Mg4ZnSe5 (I-4m2)
functional: HSE06
computed band gap: 3.27 eV

CaTiIr (P4/nmm)
functional: LDA
computed band gap: 0.00 eV

CsRbTe2 (Pmc21), -1% biaxial strain in the (001) plane
functional: HSE06
computed band gap: 1.71 eV

ScInZnSe₃ (Cmcm)
functional: rev-vdW-DF2
computed band gap: 1.17 eV

gallium(II) sulfide (GaS) (R3m), ε_biax = +1.5% in the (0001) plane
functional: r2SCAN0
computed band gap: 3.07 eV
expt.: GaS (3-layer polytype, R3m): band gap = 2.53 eV (nanostructure, optical)

Cs2Rb2OI2 (I4/mmm)
functional: HSE06
computed band gap: 2.32 eV

Ba₂La₂AgAuSe₂Te₄ (Amm2), lattice fixed to that of Ba₂Y₂AgAuSe₂Te₄
functional: HSE06
computed band gap: 1.26 eV

LaRhC₂ (Amm2)
functional: HSE06
computed band gap: 0.00 eV

MgAg2SiS4 (P-42m)
functional: r2SCAN+rVV10
computed band gap: 1.60 eV

ZnCu5 (P4/mmm)
functional: PBEsol+SOC
computed band gap: 0.00 eV

ordered Ba₀.₅Sr₀.₅O₂ (Cmmm)
functional: r2SCAN
computed band gap: 3.07 eV

Sc2TiGeN (P4/mmm)
functional: BEEF-vdW
computed band gap: 0.00 eV

Zr2AgIn (Cmmm)
functional: revTPSS
computed band gap: 0.00 eV

sodium peroxide (NaO) (C2/m)
functional: r2SCAN
computed band gap: 2.69 eV

Na₃Ta₂NbO₉ (Cmmm)
functional: HSE06
computed band gap: 3.46 eV

rhombohedral lanthanum gallate
functional: B1WC
computed band gap: 5.21 eV
expt.: LaGaO3 (orthorhombic perovskite, Pnma): band gap = 4.4 eV